First-principles data

B2 Nb1 Ta1 (#123), fixed NbTaC2 cell
functional: GGA-PBE
Debye temperature ΘD from the average sound velocity: 631.6 K

HfMoO5 (Pmn21)
functional: GGA-PBEsol
remark: doubtful
harmonic average of the effective mass of holes over crystal directions: 3.734 m₀

ZrSe2 (P42/nmc)
functional: DFT-LDA
heat of formation: -1.13 eV/atom

Ag2 S1 (#225)
functional: GGA-PBEsol
ΔE (vs. Cmcm phase): 58.52 meV atom⁻¹

Ba3 N1 (#193), -0.5% axial strain in the [0001] direction
functional: GGA-PBE
lattice constant a: 7.714 Å
unit cell dimension c: 7.021 Å
theoretical density: 3.910 g/cc
mean nearest-neighbour distance: 2.732 Å
smallest first-neighbour distance of barium: 2.732 Å
maximum distance from Ba to its first-shell neighbors: 2.732 Å
lab value: unstrained Ba3 N1 (P63/mcm): a = 7.642, c = 7.05 Å (experimental cell)

Mg1 O2 Zn1 (#156), biaxially strained by +3% in the (0001) plane, cell otherwise fixed
functional: DFT-LDA
harmonic average of the effective mass of holes over crystal directions: 1.056 m₀
energy relative to the unstrained structure: 20.11 meV atom⁻¹
average in-plane stress (σxx + σyy)/2 (tensile > 0): 9.074 GPa

Si3C (P-4m2), +3.6% biaxial strain in the (001) plane, other dimensions held
functional: Tersoff (force field)
lowest optical phonon frequency at Γ (imaginary shown as negative): 332.0 cm-1

Sb1 Sc1 Se2 Te1 (#160), +2.25% axial strain in the [1-100] direction
functional: r²SCAN+rVV10
harmonic average of the effective mass of holes over crystal directions: 0.281 m₀
energy relative to the unstrained structure: 2.866 meV atom⁻¹
stress along the uniaxial loading direction (positive for tension): 1.510 GPa

Ga6 P1 S4 Sb1 (#12)
functional: PET-MAD-S 1.6 (machine-learned potential)
B0: 55 GPa

Al1 Ga1 Sb2 (#156), -1.5% equibiaxial strain in (10-10)
functional: GGA-PBEsol
remark: without LO-TO splitting
highest phonon wavenumber at q = 0 (without LO–TO splitting): 333 cm-1

Cd2 Hg1 Mg1 Te4 (#8)
functional: HSE06@PBE
calculated band-gap energy: 1.46 eV

BN (F-43m), +2% biaxial strain in the (001) plane
functional: PBE+D4
remark: without LO-TO splitting
highest phonon wavenumber at q = 0 (without LO–TO splitting): 1019 cm-1
lab value: unstrained BN (zinc blende (cubic), F-43m): highest zone-centre phonon 1056 cm⁻¹ (Raman scattering)

InGaS2 (P63mc), +1.5% biaxial strain in the (0001) plane
functional: r²SCAN+D3(BJ)
average volume per atom: 24.3 Å3/atom

WGa2B2 (Imm2)
functional: GGA-PBE
maximum distance from B to its first-shell neighbors: 1.707 Å

Ge2 Si1 Sn1 (#8), Cm atomic arrangement with 44% mixed pairs
functional: MACE-MPA-0 (machine-learned potential)
average volume per atom: 25.2 Å3/atom

In4 S2 Se1 Te1 (#6)
functional: GGA-PBEsol
lattice constant a: 4.601 Å
lattice constant b: 4.111 Å
unit cell dimension c: 10.98 Å
theoretical density: 5.835 g/cc
mean nearest-neighbour distance: 2.600 Å
conventional-cell β: 90.53 deg